Calculated properties

[BEEF-vdW] Lu5Si3 in P63/mcm: average volume per atom = 22.5 Å3/atom [experimental value: volume = 22.35 Å³/atom (diffraction)]
[r2SCANh] cubic SrTiO3 in Pm-3m: average volume per atom = 11.8 Å3/atom [experimental value: volume = 11.85 Å³/atom (diffraction)]
[B3LYP] L10 FePt: average volume per atom = 14.7 Å3/atom [experimental value: volume = 13.70 Å³/atom (diffraction)]
[optB88-vdW] A15 V3Ge in Pm-3n: average volume per atom = 13.4 Å3/atom [experimental value: volume = 13.65 Å³/atom (diffraction)]
[PBE0] CsSmCdSe3 in Cmcm: average volume per atom = 33.2 Å3/atom [experimental value: volume = 31.66 Å³/atom (153 K, diffraction)]
[r2SCAN+rVV10] Ag7AsS6 in P213: average volume per atom = 20.2 Å3/atom [experimental value: volume = 20.52 Å³/atom (diffraction)]
[PBEsol] HoIr in Pm-3m: average volume per atom = 19.0 Å3/atom [experimental value: volume = 19.36 Å³/atom (diffraction)]
[RPBE] ZrO2 in P42/nmc: average volume per atom = 11.9 Å3/atom [experimental value: volume = 11.16 Å³/atom (diffraction)]